First-principles data

- HfVN2 (Pmmn): DFT-HSE06 (remark: not the ground state; doubtful) electronic DOS in a window of about ±0.2 eV centered on the Fermi energy 0.286 states/eV per atom
- BaNbNiAs2 (I-4m2): r2SCAN-L electronic DOS in a window of about ±0.2 eV centered on the Fermi energy 0.778 states/eV per atom
- Zr3TiN (Pm-3m): HSEsol+SOC electronic DOS in a window of about ±0.2 eV centered on the Fermi energy 0.769 states/eV per atom, VRH shear modulus G 93.22 GPa, isotropic Young's modulus in the Voigt–Reuss–Hill (VRH) scheme 233.3 GPa, elastic stiffness constant C11 266.5 GPa, elastic stiffness constant C12 101.1 GPa, elastic stiffness constant C44 101.0 GPa
- LaCu2Ga3 (P6/mmm): SG4 electronic DOS in a window of about ±0.2 eV centered on the Fermi energy 0.301 states/eV per atom
- hexagonal Ti (P6/mmm): DFT-r2SCAN electronic DOS in a window of about ±0.2 eV centered on the Fermi energy 0.841 states/eV per atom, average band velocity magnitude at E_F 2.153 10⁵ m/s, direction-averaged ω_p 2.755 eV, ħω_p,ab 2.718 eV, intraband plasma energy for polarisation parallel to the c axis 2.828 eV, ρ × λ (directional average) 19.05 10⁻¹⁶ Ω m² [lab value: Ti (P63/mmc): plasma energy 2.52 eV (Drude fit by eye to infrared optical constants)]
- tetragonal Cu1 Pd2 Zn5 (I4/mmm): DFT-r2SCAN electronic DOS in a window of about ±0.2 eV centered on the Fermi energy 0.309 states/eV per atom
- hexagonal In1 Mg6 Sn1 (P-6m2): HSE12s (remark: doubtful: the k-mesh, or the interpolation on it, may be too coarse) electronic DOS in a window of about ±0.2 eV centered on the Fermi energy 0.377 states/eV per atom
- tetragonal Cu2 Ni1 W1 (P4/mmm), with the lattice vectors of WRu2Ni: DFT-r2SCAN electronic DOS in a window of about ±0.2 eV centered on the Fermi energy 0.662 states/eV per atom, average band velocity magnitude at E_F 3.063 10⁵ m/s, spin polarisation near the Fermi level -44.73 %, max. atomic spin moment m_s 1.137 Bohr magnetons